DFT results

HSE06 predicts that the N–In complex (N_O–In_Zn) in wurtzite zinc(II) oxide in P6₃mc, No. 186 has a (+/0) defect level above the top of the valence band of 0.58 eV and a donor ionization energy (+/0) of 1.95 eV.
DD-RSH-CAM gives C on O's site in MgP2O6 in C2/c (site 8f at 0.08 0.11 0.15) a (2+/+) defect level above the top of the valence band of 3.16 eV, a (2+/+) defect level below the bottom of the conduction band of 7.53 eV, a (+/0) defect level above the top of the valence band of 4.09 eV, a donor ionization energy (+/0) of 6.60 eV, an acceptor ionization energy (0/-) of 6.19 eV and a (0/-) defect level below the bottom of the conduction band of 4.50 eV.
r2SCAN gives the (1 1 1) face of Fe₅B₂ in Cmmm, No. 65 (outermost layer B, subsurface Fe) a workfunction of 4.96 eV.
r2SCAN predicts that the (1 0 1) face of TiMoCu in P4/nmm, No. 129 (outermost layer MoCu, subsurface Ti) has a surface energy σ of 2.77 J m-2.
CCSD(T) embedded in RPA+ gives In migration by the interstitial mechanism in GeO2 (α-quartz, charge +3) (remark: this method missed its lab check) an energy barrier to migration along [0 0 1] of 0.45 eV.
HSE06 predicts that the N–N complex (N_O–N_O) in zirconium orthosilicate in I4₁/amd, No. 141 (remark: N_O–N_O(+4) may not be converged; the host may rearrange around N_O–N_O(+4); N_O(+5) can rearrange into a lower defect; N_O(+5) may not be converged; the host may rearrange around N_O(+5)) has an E_bind for p-type limit, EF = Ev (positive means attraction) of -2.70 eV.
r2SCAN predicts that rock-salt magnesium selenide has a formation energy of -1.46 eV atom⁻¹. Experimentally, MgSe (Fm-3m) has a formation enthalpy of -293 kJ/mol (powder, tabulated experimental enthalpy).
DD-RSH-CAM gives N on O's site in TbBi2O4Br in P4/mmm (remark: 4f levels left out) a (3+/2+) defect level above the top of the valence band of 1.49 eV and a (3+/2+) defect level below the bottom of the conduction band of 1.35 eV.
r2SCAN+rVV10 with HSE06 band edges predicts that a vacant Ca site (Va_Ca) in Ba₂CaAl₂P₄ in C2/m, No. 12 (in the growth that favours it most) (remark: further charges may be stable) has a formation energy in the +2 charge state with the Fermi level at the valence band maximum of 1.69 eV, a formation energy in the +1 charge state with the Fermi level at the valence band maximum of 2.15 eV, a formation energy in the 0 charge state with the Fermi level at the valence band maximum of 2.57 eV and a formation energy in the -2 charge state with the Fermi level at the valence band maximum of 3.90 eV.
HSE06 gives a random alloy of Cu2CdSi0.625Ge0.375S4 in Pmn21 a calculated energy gap of 2.05 eV.
r2SCAN+rVV10 with HSE06 band edges predicts that a Mg-on-Al antisite defect (Mg_Al) in AgMg₂AlSe₄ in I4̄2m, No. 121 (in the growth that favours it most) (remark: further charges may be stable) has a formation energy for EF in the middle of the band gap of 0.45 eV.
r2SCAN+U predicts that the (0 0 1) face of manganese orthoborate in Pnnm, No. 58 (outermost layer Mn, subsurface 2 O) has a lowest empty surface level below the bottom of the conduction band of 0.45 eV and an isotropic surface stress f (tensile positive) of -0.1 N/m.